Calculated properties

NaAlTe2 (P-3m1) was studied in PET-OMat-S (machine-learned potential), where its bulk modulus B0 equals 40 GPa. K2MgGeTe4 (I-42m) was studied in PET-OMAD-S (machine-learned potential), where its bulk modulus B0 equals 19 GPa. Within SevenNet-0 (machine-learned potential), Sr2Ag2Se3 (C2/m) is found to have a bulk modulus B0 of 41 GPa. Within PET-OMAD-S (machine-learned potential), Li2BeSiSe4 (I-4) is found to have a bulk modulus B0 of 42 GPa. KNaPbHgCl6 (R3) was studied in PBEsol, where its bulk modulus B0 equals 27 GPa. BaN6 (Fddd) was studied in PET-MAD-S 1.6 (machine-learned potential), where its bulk modulus B0 equals 34 GPa. Experiment gives BaN6 (P21/m) a bulk modulus of 42 GPa. Within PET-OMAD-S (machine-learned potential), Al5As4Sb (I-4m2) is found to have a bulk modulus B0 of 62 GPa. Nb5Pd (Cmmm) was studied in PET-OMat-S (machine-learned potential), where its bulk modulus B0 equals 178 GPa. Within SevenNet-0+D3(BJ) (machine-learned potential), CaLaZnTaO6 (Cm) is found to have a bulk modulus B0 of 143 GPa. Within PET-OMAD-S (machine-learned potential), Sc3Se (Cmcm) is found to have a bulk modulus B0 of 67 GPa. InN (F-43m) was studied in PET-OMAD-S (machine-learned potential), where its bulk modulus B0 equals 131 GPa. In the lab, InN (wurtzite, P63mc) shows a bulk modulus of 125.5 GPa (fitted with unusually high pressure derivative 12.7, angle-dispersive X-ray diffraction). Within PBEsol, Ta2GeSi3 (P4mm) is found to have a bulk modulus B0 of 185 GPa. SrAu4P2 (R-3m) was studied in PET-OMat-S (machine-learned potential), where its bulk modulus B0 equals 77 GPa. FrAu3S2 (P-3m1) was studied in PET-MAD-S 1.6 (machine-learned potential), where its bulk modulus B0 equals 11 GPa. Ag2Te (P212121) was studied in PET-OMAD-S (machine-learned potential), where its bulk modulus B0 equals 63 GPa. In experiments on Ag2Te (monoclinic beta-Ag2Te, P21/c), the bulk modulus is 66.48 GPa (powder, 300 K, high-pressure XRD). Within PET-MAD-S 1.6 (machine-learned potential), BeHg4S3Te2 (R3m) is found to have a bulk modulus B0 of 50 GPa. Within PET-OMAD-S (machine-learned potential), GaAlAs2 (P3m1) is found to have a bulk modulus B0 of 68 GPa. Within r2SCAN, Mg4ZnCdSe6 (C2/m) is found to have a bulk modulus B0 of 69 GPa. NaInZrF6 (P312) was studied in PET-MAD-S 1.6 (machine-learned potential), where its bulk modulus B0 equals 26 GPa. HgCdSSe (R3m) was studied in PET-MAD-S 1.6 (machine-learned potential), where its bulk modulus B0 equals 51 GPa. Within HISS, Rb5NaO2Te (P4/mmm) is found to have a bulk modulus B0 of 20 GPa. CsRbAg2S2 (P4mm) was studied in PBEsol+D4, where its bulk modulus B0 equals 30 GPa. VMoPd (P4/nmm) was studied in PBEsol, where its bulk modulus B0 equals 232 GPa. Bi2AlO4F (C2/m) was studied in PBEsol, where its bulk modulus B0 equals 62 GPa. Within PBEsol, antifluorite K2Se (Fm-3m) is found to have a bulk modulus B0 of 17 GPa. Be2ZnCdS4 (Pm) was studied in PBEsol, where its bulk modulus B0 equals 80 GPa. Within MACE-MPA-0 (machine-learned potential), Ca2SnSe3 (P-3m1) is found to have a bulk modulus B0 of 48 GPa. InAl4PAs4 (R3m) was studied in PBEsol, where its bulk modulus B0 equals 71 GPa. ZrNb3C2N2 (Pmmm) was studied in PET-OMAD-S (machine-learned potential), where its bulk modulus B0 equals 261 GPa. AgLaTe2 (R-3m) was studied in optB88-vdW, where its bulk modulus B0 equals 50 GPa. CsAgH3 (I4/mmm) was studied in HSE06, where its bulk modulus B0 equals 10 GPa. Within PET-MAD-S 1.6 (machine-learned potential), W6MoSn (Pm-3) is found to have a bulk modulus B0 of 222 GPa.